Cu2Co (P-6m2, no. 187) | DFT-PBEsol | cell volume per atom: 11.0 Å³/atom
HfNbSe3Te (Pm) | r2SCAN+rVV10 | cell volume per atom: 24.7 Å³/atom
AlAgS2 (P3m1, no. 156) | vdW-DF3-opt2 | cell volume per atom: 18.3 Å³/atom; vs lab value: volume 18.14 Å³/atom (diffraction)
Ga2Te3Se2 (C2/m, no. 12) | r2SCAN+D4 | cell volume per atom: 29.5 Å³/atom
Ti2WCo3Ge3 (Amm2) | MACE-MPA-0 (machine-learned potential) | cell volume per atom: 13.5 Å³/atom
TiScN (Pnma, no. 62) | DFT-r2SCAN | cell volume per atom: 14.3 Å³/atom
In2Li3 (R-3m, no. 166) | DFT-PBEsol | cell volume per atom: 18.4 Å³/atom; vs lab value: volume 19.18 Å³/atom (diffraction)
K2PbSSe (P21/m) | DFT-HSE06 | cell volume per atom: 37.0 Å³/atom
HfZr2Au (P4/mmm) | DFT-PBEsol | cell volume per atom: 20.6 Å³/atom
PtPdCs4Te4 (C2/m, no. 12) | DFT-PBEsol | cell volume per atom: 37.1 Å³/atom
B19 TiAu (Pmma) | DFT-HSE06 | cell volume per atom: 16.9 Å³/atom; vs lab value: TiAu (Pm-3m): volume 17.23 Å³/atom (diffraction)
Mo5W4Ta (P4/mmm, no. 123) | EAM (force field) | cell volume per atom: 16.0 Å³/atom